First-principles data

Compound, Space group, Case, Theory, Remark, Result, experimental value
AlZrC2, R-3m, -, PET-OMat-S (machine-learned potential), -, volume 11.5 Å³/atom, -
Ag3Rh, Pm-3m, -, DFT-PBE, -, volume 16.9 Å³/atom, -
CdS, P63/mmc, -, DFT-HSE06, -, calculated electronic band gap 1.44 eV, CdS (P63mc): band gap = 2.58 eV (at 1.3 K)
Ti2InB, P63/mmc, on the lattice of Ti2InC, LDA (VWN), -, DOS within ~0.2 eV of E_F 0.596 states/eV per atom, -
zinc-blende BeSe, F-43m, -, GW (G₀W₀@PBEsol), -, calculated minimum direct band gap 5.766 eV, "smallest direct gap = 5.5 eV (zincblende, direct gap at zone centre)"
Ti2CSn, P63/mmc, on the lattice of Ti2CGe, DFT-PBEsol, -, calculated electronic band gap 0.00 eV, -
KMgH3, Pm-3m, -1.5% uniaxial strain along [111], DFT-PBE, -, directionally averaged hole effective mass (harmonic mean) 0.693 m_0, -
alpha-AlF3, R-3c, -, GW (G₀W₀@PBE), -, calculated electronic band gap 12.54 eV, band gap = 11.0 eV (approximate value)
LaLuO3, P-6m2, -, DFT-PBEsol, -, elastic-constant Debye temperature T_D 314.0 K, -
3C-SiC, F-43m, +2% uniaxial strain along [001], HSE06@PBE, -, calculated electronic band gap 2.13 eV, "unstrained SiC (β (cubic, 3C), F-43m): band gap = 2.3 eV"
TiIr3, I4/mmm, -, PET-OMAD-S (machine-learned potential), -, softest optical mode frequency at q = 0 (negative if unstable) 116.3 cm-1, -
diamond cubic Si, Fd-3m, at 2 GPa, DFT-PBEsol, -, "isotropic Poisson ratio (VRH) 0.247; speed of sound (longitudinal, polycrystalline) 8.827 km/s; transverse acoustic velocity v_T in polycrystalline form 5.115 km/s; elastic-constant Debye temperature T_D 626.5 K", "Si (Fd-3m) at ambient pressure: Poisson's ratio = 0.23 (substrate), longitudinal speed of sound = 9.05 km/s; Si (diamond, Fd-3m) at ambient pressure: transverse speed of sound = 5845 m/s (298 K), Debye temperature = 645 K (300 K)"
rock-salt PbSe, Fm-3m, -, vdW-DF-C09, -, volume 29.1 Å³/atom, "volume = 28.67 Å³/atom (298 K, diffraction)"
rock-salt ZrN, Fm-3m, -0.75% biaxial strain in the (001) plane, PET-OMat-S (machine-learned potential), -, E(ε) − E(0) 2.304 meV atom⁻¹; mean in-plane normal stress in the tension-positive convention -4.199 GPa, -
ordered AlSb0.5P0.5, P-4m2, -, DFT-PBEsol, -, volume 24.6 Å³/atom, -
AlB3As4, P-43m, -, DFT-PBEsol, -, volume 15.9 Å³/atom, -
NiRu, P4/mmm, -, DFT-PBEsol, -, "DOS within ~0.2 eV of E_F 1.368 states/eV per atom; mean Fermi speed 3.692 10⁵ m/s; Drude ħω_p (rms average over x, y and z) 7.514 eV; ab-plane unscreened plasma frequency 7.703 eV; ħω_p,c 7.123 eV; orientationally averaged ρλ figure of merit 4.335 10⁻¹⁶ Ω m²", -
defect chalcopyrite HgAl2Se4, -, -, rSCAN, doubtful: it includes the strain energy of another functional's geometry, formation energy per atom -0.84 eV per atom, -
zinc-blende AlAs, -, -0.75% biaxial strain in the (110) plane, CHGNet 0.3.0 (machine-learned potential), -, volume 23.4 Å³/atom, unstrained AlAs (F-43m): volume = 22.67 Å³/atom (diffraction)
TiMoC, I-4m2, -, DFT-r2SCAN, -, softest optical mode frequency at q = 0 (negative if unstable) 155.4 cm-1, -
gamma-TiAl, P4/mmm, -0.8% uniaxial strain along [110], DFT-PBEsol, -, electron-phonon coupling constant λ 0.443; conduction-electron mean free path at room temperature 5.040 nm, -
GeC7, P-43m, -, PET-OMAD-S (machine-learned potential), -, bulk elastic modulus 323 GPa, -
hcp Zn, P63/mmc, -, WC, -, "Drude ħω_p (rms average over x, y and z) 9.200 eV; ab-plane unscreened plasma frequency 8.423 eV; ħω_p,c 10.59 eV; orientationally averaged ρλ figure of merit 9.207 10⁻¹⁶ Ω m²; ab-plane ρ × λ 10.57 10⁻¹⁶ Ω m²; ρ × λ parallel to the c axis 7.316 10⁻¹⁶ Ω m²", "plasma energy = 10.01 eV, plasma energy = 10 eV"
L12 Ag3Au, Pm-3m, -, DFT-PBE, -, volume 18.0 Å³/atom, -